rhombohedral AgCrSSe (R3m, #160), +1% uniaxial strain along [0001]
functional: PBEsol
largest spin moment on one atom: 2.708 μB
energy relative to the unstrained cell: 0.561 meV/atom
uniaxial stress, positive in tension: 0.983 GPa

MnIn2O4 (Fd-3m), -1.5% biaxial strain in the (001) plane
functional: PBE
largest spin moment on one atom: 3.972 μB
energy relative to the unstrained cell: 3.285 meV/atom
mean in-plane stress, positive in tension: -2.646 GPa

tetragonal Al3As2Sb (I-4m2, #119)
functional: r2SCAN
hole mass (harmonic mean over directions): 0.233 m_e

CSi3 (P3m1)
functional: PBEsol
remark: without LO-TO splitting
highest zone-center phonon: 740 cm-1

PbBiFeTiO6 (Imm2), +3% biaxial strain in the (001) plane
functional: LDA
largest spin moment on one atom: 4.027 μB

monoclinic HfZr4NbN6 (Cm, #8), +3% biaxial strain in the (001) plane, other dimensions held
functional: PBEsol
density of states within about 0.4 eV of the Fermi level: 0.372 states/eV per atom
energy relative to the unstrained cell: 40.58 meV/atom
mean in-plane stress, positive in tension: 17.64 GPa

W2MoSi6 (C222), at 10 GPa
functional: PBEsol
volume: 12.8 Å³/atom

monoclinic Mo4Se3S5 (Cm, #8), -1.2% biaxial strain in the (100) plane
functional: GFN1-xTB (tight binding)
remark: doubtful: it relaxed to a cell whose proportions differ from the given one's by over 8%
hole mass (harmonic mean over directions): 1.290 m_e
energy relative to the unstrained cell: 2.999 meV/atom
mean in-plane stress, positive in tension: -2.179 GPa

tetragonal TaCrN2 (P4/mmm, #123)
functional: optB86b-vdW
volume: 9.9 Å³/atom

Mo2SSe3, ultrathin sheet, +3% uniaxial strain along a shortest lattice vector, other dimensions held
functional: HSE06@PBE
remark: doubtful
ionization potential: 5.44 eV

tetragonal Mg2PdZn (P4/mmm, #123), +0.5% uniaxial strain along [001]
functional: PBEsol
remark: doubtful
mean Fermi velocity: 9.539 10⁵ m/s

α-Sn (Fd-3m), +1% biaxial strain in the (001) plane
functional: MACE-MPA-0 (machine-learned potential)
volume: 36.1 Å³/atom
lab value: unstrained Sn (Fd-3m): volume 34.19 Å³/atom (diffraction)

rhombohedral MgI2 (R-3m, #166)
functional: PBE+D3(BJ)
remark: without LO-TO splitting
highest zone-center phonon: 267 cm-1

CdZn2S3 (P3m1), -3.6% uniaxial strain along [1-100]
functional: PBE
volume: 21.6 Å³/atom

monoclinic MgCd2ZnS4 (Pm, #6), +2.4% biaxial strain in the (001) plane
functional: r2SCAN+D4
lowest optical phonon at the zone centre (negative if imaginary): 48.08 cm⁻¹
mean electronic relative permittivity: 4.963
long-wavelength refractive index (mean over directions): 2.228

WAs2 (C2/m), -1.5% uniaxial strain along [100]
functional: r2SCAN
density of states within about 0.2 eV of the Fermi level: 0.350 states/eV per atom

monoclinic Mo2S3 (P21/m, #11), -1.2% biaxial strain in the (100) plane
functional: PET-OMat-S (machine-learned potential)
volume: 16.4 Å³/atom
lab value: unstrained Mo2S3 (P21/m): volume 16.48 Å³/atom (diffraction)

trigonal GeSiCSn (P3m1, #156), +1.2% uniaxial strain along [0001]
functional: PBE+D3(BJ)
volume: 18.8 Å³/atom

hexagonal Pd2Co2GeSi (P-6m2, #187)
functional: PBE
remark: not the ground state
density of states within about 0.2 eV of the Fermi level: 0.729 states/eV per atom
spin polarisation near the Fermi level: -36.85 %
largest spin moment on one atom: 1.201 μB

hexagonal NbPBr (P-6m2, #187)
functional: PBE+D3(BJ)
volume: 19.3 Å³/atom

cubic HfPtGe (F-43m, #216), on the lattice of TiPtGe
functional: PET-OMat-S+D3(BJ) (machine-learned potential)
shear modulus (Hill average): 69.90 GPa
Young's modulus (Hill average): 190.9 GPa
elastic constant C11: 306.4 GPa
elastic constant C12: 201.6 GPa
elastic constant C44: 84.80 GPa
Poisson's ratio (Hill average): 0.365

wurtzite AlSb (P63mc, #186), +2.25% biaxial strain in the (0001) plane
functional: HSE06@PBE
calculated smallest direct gap: 1.205 eV
lab value: unstrained AlSb (zincblende, F-43m): smallest direct gap 2.22 eV (298 K, electroreflectance)

monoclinic La2MnSnO6 (C2/m, #12)
functional: PBEsol
calculated band gap: 0.54 eV

AuBr (P42/ncm)
functional: PBE+D3
volume: 26.3 Å³/atom
lab value: volume 28.02 Å³/atom (diffraction)